Simulation summary

When rhombohedral Ac2Rh3Zn (R-3m) is calculated with DFT-PBE, the ΔEf is -0.6 eV/atom. When trigonal Nb6C7 (P-3m1) is calculated with r2SCAN+rVV10, the crystal density is 7.27 g/cm3, the energy relative to competing phases is 165 meV/atom, the E_coh per atom is 7.73 eV/atom and the density of states at the Fermi level is 0.38 per eV per atom. When orthorhombic In2IBr (Pmmn) is calculated with DFT-r2SCAN, the ΔEf is -0.6 eV/atom. When orthorhombic La2O2(CN2) (Cmce) is calculated with DFT-r2SCAN, the volume per atom is 15 Å^3/atom. When rhombohedral LaOF (R-3m) is calculated with optB86b-vdW, the ΔEf is -3.9 eV/atom. As measured, LaOF (R-3m) has a formation enthalpy of -1211 kJ/mol (powder, 298 K, oxide melt drop solution calorimetry). We ran DFT-PBEsol on tetragonal Li2AgSn2 (I4_1/amd) and found that its ΔEf is -0.3 eV/atom. We ran DFT-r2SCAN on VCoP2 (P63/mmc) and found that its net magnetic moment μ is 0.0 μB per atom. We ran DFT-r2SCAN on trigonal HfTiMo (P3m1) and found that its crystal density is 9.99 g/cm3, its energy relative to competing phases is 86 meV/atom, its E_coh per atom is 5.56 eV/atom and its density of states at the Fermi level is 0.85 per eV per atom.